{"formula": "SbAs", "sg": "R3m", "xc": "r2SCAN meta-GGA", "computed band-gap energy [eV]": 0.0, "experiment": "band gap = 0 eV (metallic, no gap)"}
{"formula": "Li2Ni2Si", "sg": "R-3m", "xc": "r2SCAN meta-GGA", "ΔHf [eV atom⁻¹]": -0.3}
{"formula": "(111) WSi surface", "sg": "P2_13", "xc": "r2SCAN meta-GGA", "specific surface energy [J m⁻²]": 2.5}
{"formula": "RbCu2S3", "sg": "Cmcm", "xc": "r2SCAN meta-GGA", "shear modulus μ [GPa]": 13, "elastic modulus (E) [GPa]": 35}
{"formula": "MnBe3", "sg": "P4/mmm", "xc": "the RPA on formation and cohesion (on r²SCAN's orbitals)", "remark": "from α-Mn", "energy of formation from the elements within the RPA [eV atom⁻¹]": -0.143}
{"formula": "ScMnPt6", "sg": "P4/mmm", "case": "double counting: fixed, bands: pbesol, kelvin: 600", "xc": "PBEsol+DMFT at 600 K with a fixed double counting, paramagnetic", "charge gap of the paramagnetic DMFT solution [eV]": 0.0, "largest long-lived local moment along one axis in paramagnetic DMFT [Bohr magnetons]": 4.01, "largest instantaneous local magnetic moment along one axis from DMFT [Bohr magnetons]": 4.11}
{"formula": "La3AlO6", "sg": "Cmc2_1", "xc": "r²SCAN+U", "shear modulus μ [GPa]": 49, "elastic modulus (E) [GPa]": 130}
{"formula": "CuGaGeS4", "sg": "I-4", "xc": "r2SCAN meta-GGA", "shear modulus μ [GPa]": 34, "elastic modulus (E) [GPa]": 83}